1. Ti (Im-3m, No. 229): optB88-vdW atomic volume 17.0 A^3/atom; vs measured: volume 17.68 Å³/atom (298 K, diffraction)
2. rhombohedral Bi (R-3m, No. 166): DFT (PBE) atomic volume 36.9 A^3/atom; vs measured: volume 35.38 Å³/atom (diffraction)
3. Sn2GeSi (P3m1, No. 156): DFT (PBE) atomic volume 28.8 A^3/atom
4. InGa5P3As3 (P31m): r2SCAN meta-GGA atomic volume 22.3 A^3/atom
5. Ti2Ni2SiGe (P-4m2, No. 115): DFT (PBEsol) atomic volume 14.3 A^3/atom
6. Sr2PdO3 (strontium palladium oxide) (Immm, No. 71): DFT (PBEsol) atomic volume 14.8 A^3/atom; vs measured: volume 15.10 Å³/atom (diffraction)
7. Na2TaSbO6 (R-3, No. 148): DFT (PBE) atomic volume 12.0 A^3/atom
8. AlInGa8Sb10 (Pm): PET-OMat-S (machine-learned potential) atomic volume 30.7 A^3/atom
9. InS (P63/mmc): PBE+D3(BJ) atomic volume 26.3 A^3/atom; vs measured: InS (Pnnm): volume 23.29 Å³/atom (diffraction)
10. 9R-ZnS: Stillinger-Weber (force field) atomic volume 19.7 A^3/atom; vs measured: ZnS (16-layer polytype, P63mc): volume 19.78 Å³/atom (diffraction)
11. Al5AsSbP3 (Pm): PET-OMAD-S (machine-learned potential) atomic volume 22.4 A^3/atom
12. cubic antiperovskite Ca3SnO: PBEsol+D3 atomic volume 21.4 A^3/atom; vs measured: volume 22.59 Å³/atom (diffraction)
13. SnCd2Te3 (I4/mmm): PET-OMat-S (machine-learned potential) atomic volume 30.1 A^3/atom
14. Mg3AlScO6 (Cm): DFT (PBEsol) atomic volume 11.5 A^3/atom
15. SnAs (tin arsenide) (I4/mmm, No. 139): DFT (PBE) atomic volume 24.5 A^3/atom
16. MnNiTiO4 (Imma): rigid-ion Morse (force field) (remark: not the ground state) atomic volume 11.1 A^3/atom